First-principles data

hexagonal BeIr₃Sc₃Si₂ (P6̄2m)
functional: DFT (r2SCAN)
formation energy: -1.08 eV per atom

hexagonal BeP₂O₆ (P6₁)
functional: r2SCAN+rVV10
volume: 16.4 Å³ per atom
experiment: BeP2O6 (P21/c): volume 11.51 Å³/atom (diffraction)

monoclinic V₃NiS₆ (C2/c)
functional: DFT (r2SCAN)
volume: 16.7 Å³ per atom

orthorhombic HoTe₃ (Cmcm)
functional: vdW-DF3-opt2
volume: 29.4 Å³ per atom
experiment: volume 29.07 Å³/atom (300 K, diffraction)

tetragonal BeNa₂C₄ (P4₂/nmc)
functional: DFT (PBEsol)
magnetic moment: 0.00 μB per atom

Na2LaBiTe4 (C2)
functional: HSE06 with spin-orbit coupling
excess of the least direct gap over the band gap by HSE06 with spin-orbit coupling: 0.09 eV
narrowing of HSE06's band gap by spin-orbit coupling: 0.68 eV

orthorhombic GaLu₃O₆ (Cmc2₁)
functional: DFT (r2SCAN)
magnetic moment: 0.00 μB per atom

hexagonal CsGeF₅ (P6₃/m)
functional: DFT (PBE)
density: 3.30 g/cm³
energy above competing phases: 2 meV/atom
cohesive energy: 4.10 eV/atom

rhombohedral Pt₃Rb₂Te₄ (R3̄m)
functional: hybrid DFT (HSE06)
calculated least direct gap: 1.77 eV

monoclinic PrKP₄O₁₂ (P2₁)
functional: DFT (r2SCAN)
remark: 4f moments left out
magnetic moment: 0.00 μB per atom

K2CuPdCl6 (P21)
functional: r2SCAN+rVV10
remark: the magnetic order is undecided
magnetic moment: 0.10 μB per atom

monoclinic RuFeTe₄ (P2₁/c)
functional: DFT (r2SCAN)
bulk modulus: 106 GPa